Computed values

At the DFT-HSE06 level, Cu4Ga3AlTe8 [P-4, tetragonal] shows a calculated least direct gap of 1.25 eV and a calculated band gap with spin-orbit coupling of 0.89 eV. Measurements on CuAl0.25Ga0.75Te2 (alloy, I-42d) find a band gap of 1.34 eV (nanostructure).